Simulation summary

Q: What does AM05 give for antifluorite K$_2$S?
A: The volume per atom is 34 Å3/atom.
Measurements on K2S (Fm-3m) find a volume of 33.65 Å³/atom (diffraction).

Task: estimate the PBE0 result for alpha-Sn (remark: the same as without the splitting, since it has no polar mode).
Answer: NAC-corrected ω$_{max}$ at Γ 193 1/cm
In experiments on it, the zone-centre LO phonon is 200 cm⁻¹ (298 K, semiconducting form).

Task: estimate the rev-vdW-DF2 result for Na$_2$Be$_4$(B$_2$O$_5$)(BO$_3$)$_2$ (space group P1).
Answer: volume per atom 10 Å3/atom

Task: estimate the DD-r2SCANH with spin-orbit coupling result for carlinite (Tl$_2$S) (at the r2SCAN+rVV10 geometry).
Answer: computed lowest direct bandgap 1.48 eV
Experiment gives it a band gap of 1.12 eV (anti-CdI2-type superstructure, optical absorption).

Q: What does HSE06, corrected for spin-orbit coupling give for SbSeI (space group Pnma)?
A: The computed lowest direct bandgap is 1.94 eV.

Q: What does B3LYP give for siderite (FeCO$_3$) (space group R$\bar{3}$c)?
A: The volume per atom is 10 Å3/atom.
In experiments on it, the volume is 9.75 Å³/atom (diffraction).

Q: What does vdW-DF-cx give for CdI2-type VCl2 (space group P-3m1)?
A: The computed lowest direct bandgap is 1.43 eV.

Q: What does PBE0 give for tetragonal zircon BiVO$_4$ (space group I4$_1$/amd)?
A: The computed bandgap is 4.6 eV.

Q: What does rev-vdW-DF2 give for K$_2$WO$_4$ (space group C2/m)?
A: The volume per atom is 18 Å3/atom.
Experimentally, K2WO4 (C2/m) has a volume of 18.36 Å³/atom (diffraction).

Q: What does r2SCANh give for fergusonite LaNbO$_4$?
A: The ion-clamped dielectric constant is 4.22.

Task: estimate the diffusion Monte Carlo result for H$_4$B$_2$O$_4$ (space group P2$_1$/c) (at the r2SCAN+rVV10 geometry).
Answer: cohesion energy 4.72 eV/atom

Q: What does OFR2 give for Ta$_4$AlC$_3$ MAX phase (remark: without LO-TO splitting)?
A: The highest Γ-point phonon frequency is 673 1/cm.
In experiments on it, the highest zone-centre phonon is 685 cm⁻¹ (α, highest Raman-active mode, E1g, Raman spectroscopy).

Task: estimate the revPBE+D3 result for BaSn$_2$S$_5$ (space group Pccn).
Answer: unit cell dimension a 6.661 Å, unit-cell edge length b 10.615 Å and unit-cell parameter c 11.111 Å
As measured, BaSn2S5 (Pccn) has a = 6.674, b = 10.607, c = 11.394 Å (293 K, diffraction, on the paper's own axes).

Task: estimate the r2SCAN0 result for sphalerite ZnTe.
Answer: TO phonon frequency at Γ 179 1/cm
Experimentally, it has a zone-centre TO phonon of 177 cm⁻¹ (300 K).

Q: What does LDA give for NaYbP2S6 (space group P-1)?
A: The volume per atom is 21 Å3/atom.

Task: estimate the PBE0 result for Cs$_3$Bi$_2$I$_6$Cl$_3$ (space group P$\bar{3}$m1) (at the r2SCAN+rVV10 geometry).
Answer: computed lowest direct bandgap 3.32 eV
Experimentally, it has a band gap of 2.07 eV.

Task: estimate the HSEsol result for BaMnF4 (space group Cmc21).
Answer: volume per atom 16 Å3/atom
Measurements on it find a volume of 16.13 Å³/atom (296 K, diffraction).

Q: What does r2SCAN+D3 give for Y$_5$Pb$_3$ (space group P6$_3$/mcm)?
A: The unit cell dimension a is 8.990 Å and the unit-cell parameter c is 6.612 Å.

Q: What does G0W0@HSE06 give for rock-salt RbCl (at the r2SCAN+rVV10 geometry)?
A: The computed lowest direct bandgap is 8.57 eV.
As measured, it has a band gap of 8.2 eV (NaCl type).

Q: What does HSE06+D3 give for hemimorphite (Zn$_4$Si$_2$O$_7$(OH)$_2$·H$_2$O)?
A: The computed bandgap is 5.3 eV.

Task: estimate the BEEF-vdW result for rutile MnF2 (space group P42/mnm).
Answer: polycrystalline shear modulus G 27.5 GPa, Young's modulus (isotropic average) 73.9 GPa, ν (polycrystalline) 0.346, elastic tensor component C$_{11}$ 92.7 GPa, elastic tensor component C$_{12}$ 72.0 GPa and elastic tensor component C$_{13}$ 63.5 GPa
In the lab, MnF2 (P42/mnm) shows a shear modulus of 30.8 GPa (rutile, 298 K, Hill average from single-crystal elastic constants, ultrasonic pulse), a Poisson's ratio of 0.346 (rutile, 298 K, Hill average from single-crystal elastic constants, ultrasonic pulse), a C11 of 103 GPa (rutile, single crystal, ultrasonic light diffraction), a C12 of 78 GPa (rutile, single crystal, resonance frequency) and a C13 of 70.9 GPa (295 K, average of earlier room-temperature measurements).

Q: What does PBE give for TaCl$_3$ (space group C2/m)?
A: The unit cell dimension a is 6.274 Å, the unit-cell edge length b is 9.914 Å, the unit-cell parameter c is 7.217 Å and the unit-cell angle β is 102.16 deg.

Task: estimate the r2SCAN result for delta′-LiAl$_3$ (space group Pm$\bar{3}$m).
Answer: unit cell dimension a 3.996 Å
In the lab, it shows a = 4.01 Å (δ' (L12)).

Q: What does r2SCAN0 give for TlHgCl$_3$ (space group Pnma)?
A: The volume per atom is 29 Å3/atom.